DFT results

CuO2Rb5Te (P4/mmm, tetragonal), cell parameters taken from Cs5CuO2Te
functional: HSE06
computed minimum direct band gap: 1.894 eV

SnGe2SiSe8 (P-4)
functional: PBE0-1/3
computed minimum direct band gap: 3.543 eV
median optical transition energy: 6.811 eV

As3Mg4Rb (P4/mmm, tetragonal), cell parameters taken from RbMg4Sb3
functional: DD-RSH-CAM
computed minimum direct band gap: 1.896 eV

C2H6N4S2 (P21/c, monoclinic)
functional: HSE06+D3
computed minimum direct band gap: 2.728 eV

MoSe6W2 (P-6m2, hexagonal), pressurized to 2 GPa
functional: HSE06+D3
computed minimum direct band gap: 1.845 eV
hole eff. mass (directional harmonic avg.): 0.799 m₀

As3Ba2Cu3Sr (R32, rhombohedral), +0.5% [11-20] uniaxial strain
functional: HSE06
remark: doubtful
computed minimum direct band gap: 0.621 eV

CuGaO3SSr2 (P4/nmm, tetragonal), sheared by +3.6% between the [001] and [110] axes
functional: HSE06
computed minimum direct band gap: 2.033 eV
hole eff. mass (directional harmonic avg.): 0.989 m₀
E(ε) − E(0): 3.603 meV/atom
shear stress: 2.175 GPa
observed: unstrained CuGaO3SSr2 (P4/nmm): band gap = 2.43 eV (powder, diffuse reflectance)

ordered K0.5Li0.5Sn2I5 (I422, tetragonal)
functional: optB88-vdW
computed minimum direct band gap: 1.504 eV

ordered Cd0.75Mg0.125Zn0.125S0.75Se0.25 (Fmm2, orthorhombic), +3.6% equibiaxial strain in (010), other strain components zero
functional: HSE06
computed minimum direct band gap: 1.822 eV

Al4InN7Sc2 (R3m, rhombohedral), (0001) in-plane biaxial strain of -1%
functional: GW (G0W0 from HSE06)
computed minimum direct band gap: 2.989 eV

Lu3SbO3 (C2/m), on the lattice of Gd3SbO3
functional: HSE06
computed minimum direct band gap: 1.007 eV

C10H6F6N2O2 (P-1, triclinic), pressurized to 4 GPa
functional: r2SCAN+D4
computed minimum direct band gap: 3.286 eV